First-principles data

Q: What does HSE give for Ta4BN [I-4m2, No. 119]?
A: The near-Fermi-level density of states (DOS, window half-width ≈ 0.2 eV) is 0.511 states/eV per atom.

Q: What does r²SCAN+D3(BJ) give for TaW2 intermetallic [Cmmm, No. 65]?
A: The enthalpy of formation is -0.10 eV per atom.

Task: estimate the r²SCAN result for the tantalum zirconium molybdenum carbide Ta2ZrMoC4 [Pmmm, No. 47].
Answer: near-Fermi-level density of states (DOS, window half-width ≈ 0.2 eV) 0.340 states/eV per atom

Q: What does SOGGA give for HfCuNiAl intermetallic [P63mc, No. 186]?
A: The enthalpy of formation is -0.50 eV per atom.

Task: estimate the MACE-MPA-0 (machine-learned potential) result for Ni6In5Sn intermetallic [R32, No. 155].
Answer: mean atomic volume 18.0 Å³ per atom

Q: What does MACE-MPA-0 (machine-learned potential) give for GaPOSe3 [P1, No. 1]?
A: The enthalpy of formation is -0.71 eV per atom.

Q: What does mBEEF give for BaOBr [C2/m, No. 12] (remark: doubtful: it includes the strain energy of another functional's geometry)?
A: The enthalpy of formation is -2.33 eV per atom.

Task: estimate the r²SCAN+rVV10 result for Co4Ga3Ge [P4/mmm].
Answer: near-Fermi-level density of states (DOS, window half-width ≈ 0.2 eV) 0.385 states/eV per atom, near-EF spin polarization 29.39 % and largest local spin magnetic moment μ_spin 0.769 μ_B

Q: What does GGA-PBEsol give for In6GaAlSb8 [R3m]?
A: The mean atomic volume is 33.2 Å³ per atom.

Q: What does r²SCAN give for Ti3Ir2Pt [P4/mmm] (+1.2% biaxial strain in the (001) plane)?
A: The computed band gap is 0.00 eV.

Task: estimate the GGA-PBEsol result for RbMgAsBr6 [P312].
Answer: second-order elastic constant C44 5.72 GPa, highest Γ-point phonon frequency of the simulation cell 268.1 cm^-1, Poisson's ratio from the Hill-averaged bulk and shear moduli 0.312, aggregate compressional wave velocity VP 2.525 km s⁻¹, shear sound speed (polycrystalline) 1.319 km s⁻¹ and θD from elastic constants 135.0 K

Q: What does DSH give for alpha-PbO2-type SnO2 [Pbcn] (+1.8% shear strain between [010] and [100])?
A: The computed minimum direct energy gap is 4.326 eV.
When SnO2 (Pbcn) is measured, the band gap is 3.74 eV (film, optical transmission).

Q: What does r²SCAN give for mercuric telluride (HgTe) [P42/mnm, No. 136] (remark: without LO-TO splitting)?
A: The highest optical phonon frequency at Γ is 135 cm^-1.
In experiments on HgTe (zinc blende, F-43m), the highest zone-centre phonon is 116 cm⁻¹ (film, 1.5 K, resonant Raman scattering).

Task: estimate the r²SCAN+D3(BJ)-ATM result for barium zinc oxysulfide (BaZnOS) [P63mc, No. 186].
Answer: lowest ω_opt(Γ) (< 0 if imaginary) 51.88 cm^-1, mean electronic dielectric constant ε∞ 4.592, direction-averaged n(0) 2.143 and birefringence (ne − no) -0.200

Task: estimate the SevenNet-0 (machine-learned potential) result for La3NiAl5 [P-62m] (remark: without LO-TO splitting).
Answer: highest optical phonon frequency at Γ 248 cm^-1

Q: What does r²SCANh give for GaAl2B2N5 [R3m, No. 160]?
A: The computed minimum direct energy gap is 4.885 eV.

Task: estimate the SG4 result for the cesium sodium niobium oxide CsNaNb2O6 [Pm, No. 6] (remark: doubtful).
Answer: harmonic mean of the directional hole effective masses 1.638 m0

Q: What does MEAM (force field) give for NiMn intermetallic [R-3m, No. 166]?
A: The lowest ω_opt(Γ) (< 0 if imaginary) is 79.41 cm^-1.

Task: estimate the SevenNet-l3i5 (machine-learned potential) result for the barium ruthenium rhodium phosphide BaRuRhP2 [I-4m2, No. 119] (remark: without LO-TO splitting).
Answer: highest optical phonon frequency at Γ 360 cm^-1

Q: What does GGA-PBEsol give for Zn3Al2S5Se [R3, No. 146]?
A: The computed band gap is 2.31 eV.

Q: What does r²SCAN give for SrLaAg2Sn2 [P-3m1] (remark: without LO-TO splitting)?
A: The highest optical phonon frequency at Γ is 156 cm^-1.

Q: What does DFT-LDA give for the barium magnesium oxide Ba3MgO [Pm-3m, No. 221]?
A: The lowest ω_opt(Γ) (< 0 if imaginary) is 43.33 cm^-1.

Q: What does Stillinger-Weber (force field) give for 2H-zinc sulphide (at 2 GPa)?
A: The mean atomic volume is 19.3 Å³ per atom.
As measured, ZnS (P63mc) at ambient pressure has a volume of 19.81 Å³/atom (diffraction).

Q: What does GGA-PBEsol give for Na2BiInTe4 [P2/m]?
A: The lowest ω_opt(Γ) (< 0 if imaginary) is 31.80 cm^-1.